DFT results

ordered Mg<sub>0.5</sub>Zn<sub>0.5</sub>Br<sub>2</sub> (Cmmm, No. 65) / DFT-LDA / theoretical band gap: 2.0 eV
MoSiC<sub>2</sub> (R3m, No. 160) / DFT (PBE) / lattice constant a: 3.112 Å / lattice constant c: 16.76 Å / density: 5.249 g/cm³ / mean distance to the nearest neighbour: 1.936 Å
intermetallic MgY<sub>2</sub>Fe<sub>2</sub> (P4/mbm, No. 127) / DFT (PBE) / volume: 21 Å³/atom
Cu<sub>2</sub>KBN<sub>2</sub> (I4/mmm, No. 139) / DFT (r2SCAN) / theoretical smallest direct gap: 0.966 eV
tungsten sulfide WS<sub>2</sub> (P6<sub>3</sub>/mmc, No. 194), -2% (0001) biaxial strain / CHGNet 0.3.0+D3(BJ) (machine-learned potential) / volume: 17 Å³/atom; vs measured: unstrained WS2 (P63/mmc): volume = 17.68 Å³/atom (diffraction)
NaAuBr2 (R-3m), at 2 GPa / GLLB-SC (remark: doubtful) / hole mass (harmonic mean over directions): 1.031 m_e
MgZnO2 (P4/mmm), +3% uniaxial strain along [110], other dimensions held / DFT (PBEsol) / static permittivity: 21
ReTe2 (Pa-3) / PW91 / net moment: 0.3 μB/atom